First-principles data

Q: What does PET-OMat-S (machine-learned potential) give for Al2NiCuRh2 [No. 63]?
A: The Γ-point frequency of the computational cell's topmost phonon branch is 400.6 1/cm and the energy relative to the Fmm2 ordering is -9.525 meV/atom.

Q: What does LDA (VWN) give for Xe [No. 194] (at p = 6 GPa)?
A: The calculated minimum direct band gap is 6.162 eV.
Experiment gives Xe (solid, Fm-3m) at ambient pressure a band gap of 9.3 eV (55 K).

Task: estimate the HSE06+D3 result for InBiS3 [No. 160].
Answer: calculated minimum direct band gap 1.898 eV and mh* (harmonic average over directions) 0.840 m_e
When InBiS3 (Pnma) is measured, the band gap is 1.3 eV (film, 500 nm, optical absorption).

Q: What does r²SCAN give for ordered CrTa0.5Nb0.5C2 [No. 166] (ordered R-3m structure with 20% unlike-atom pairs)?
A: The cell volume per atom is 10.1 Å^3/atom.

Task: estimate the rVV10+SOC result for Ga2CrS4 [No. 164].
Answer: DOS within ~0.2 eV of EF 0.573 states/eV per atom, largest local spin magnetic moment μ_spin 3.186 Bohr magnetons and maximum absolute site-resolved orbital moment m_orb 0.020 Bohr magnetons

Task: estimate the HSE result for ordered In0.5Al0.5Se [No. 166].
Answer: DOS within ~0.2 eV of EF 0.042 states/eV per atom

Task: estimate the PBEsol+D3 result for Mg3LiKO4 [No. 8] (remark: doubtful: it includes the strain energy of another functional's geometry).
Answer: formation enthalpy -2.44 eV/atom

Task: estimate the r²SCAN+SOC result for antiperovskite SnBa3O [No. 221] (+3% biaxial strain parallel to (001)).
Answer: cell volume per atom 34.1 Å^3/atom
Experimentally, unstrained SnBa3O (Pm-3m) has a volume of 32.34 Å³/atom (diffraction).

Q: What does rev-vdW-DF2 give for Zr3S2Se2Te2 [No. 156]?
A: The cell volume per atom is 25.8 Å^3/atom.

Q: What does HSE give for Sn3U [No. 123] (+3% biaxial strain parallel to (110))?
A: The net magnetic moment μ is 0.00 μB per atom.

Task: estimate the GGA-PBEsol result for Ga2Al2Cr3 [No. 65].
Answer: net magnetic moment μ 0.75 μB per atom

Task: estimate the r²SCAN+D3(BJ) result for TaS2 [No. 160] (at p = 6 GPa).
Answer: DOS within ~0.2 eV of EF 0.711 states/eV per atom, mean Fermi velocity ⟨vF⟩ 2.957 10⁵ m/s, Voigt–Reuss–Hill shear modulus 51.88 GPa, VRH Young's modulus 131.7 GPa, stiffness matrix element C11 250.7 GPa and stiffness matrix element C12 87.03 GPa

Q: What does r²SCAN give for SnBa3Te3S [No. 8] (remark: doubtful)?
A: The mh* (harmonic average over directions) is 3.372 m_e.

Q: What does rVV10 give for Ti4MoWSe2Te10 [Cm] (-1% uniaxial strain along [010])?
A: The cell volume per atom is 26.7 Å^3/atom.

Q: What does HSE06+BSE give for PbGeAl2F10 [No. 5] (using the PbGeGa2F10 cell parameters)?
A: The lowest direct exciton binding energy is 1.631 eV, the lowest bright exciton energy is 4.810 eV and the n_BSE(589 nm) is 1.690.

Q: What does HSE give for SrCd2Br6 [C2/m]?
A: The cell volume per atom is 34.4 Å^3/atom.

Task: estimate the DFT-LDA result for C10H7Br2NO3S [P-1].
Answer: calculated minimum direct band gap 2.613 eV

Task: estimate the r²SCAN+rVV10 result for triclinic Mo2Ag2O7.
Answer: cell volume per atom 13.1 Å^3/atom
Experiment gives it a volume of 13.37 Å³/atom (diffraction).

Task: estimate the GGA-PBEsol result for VNb2N3 [No. 8].
Answer: DOS within ~0.4 eV of EF 0.297 states/eV per atom

Q: What does EAM (force field) give for Mo3Ta4 [No. 12]?
A: The cell volume per atom is 16.9 Å^3/atom.

Task: estimate the DFT-LDA result for CrIn2Se2S2 [Imma] (no spin).
Answer: DOS within ~0.4 eV of EF 0.849 states/eV per atom

Q: What does PBEsol+DMFT give for Al3Co3MoW [No. 25]?
A: The calculated electronic band gap is 0.00 eV.

Q: What does MACE-MPA-0 (machine-learned potential) give for ordered Sn0.375Ge0.25Si0.375 [No. 156] (at p = 3 GPa)?
A: The cell volume per atom is 25.1 Å^3/atom.

Task: estimate the rSCAN result for Pt2HfSe6 [No. 12].
Answer: calculated electronic band gap 0.68 eV

Task: estimate the GGA-PBEsol result for Pd3Co [P63/mmc].
Answer: net magnetic moment μ 0.78 μB per atom
In the lab, Pd3Co (alloy, Fm-3m) shows a saturation moment per atom of 0.85 μB (magnetic induction).

Task: estimate the GGA-PBEsol result for BaSbAs [P21/m] (-1% uniaxial strain along [001]).
Answer: strain-induced change in total energy 0.434 meV/atom and uniaxial normal stress (compression negative) -0.433 GPa

Q: What does WC give for PtTiSr2O6 [No. 87] (remark: doubtful)?
A: The CBM effective mass is 0.39 m_e.

Q: What does r²SCAN give for Ag2BeGeS4 [No. 82]?
A: The strong-absorption edge at α = 10 × 10⁴ cm⁻¹ is 2.611 eV, the reflectivity at 589 nm is 24.10 %, the RI at 589 nm is 2.928, the RI at 193 nm is 2.319 and the extinction coefficient at 193 nm is 1.563.

Q: What does r²SCAN give for Pb3Si13 [R3m] (at 2 GPa)?
A: The ΔV/V is -2.585 %.

Q: What does WC give for Al5Pt3Ti [No. 44]?
A: The DOS within ~0.2 eV of EF is 0.590 states/eV per atom.

Q: What does HSE06+BSE give for SnTe [No. 62]?
A: The median optical excitation energy is 2.287 eV.

Task: estimate the GGA-PBEsol result for AlRhIrMg [No. 216].
Answer: DOS within ~0.2 eV of EF 0.261 states/eV per atom and mean Fermi velocity ⟨vF⟩ 9.435 10⁵ m/s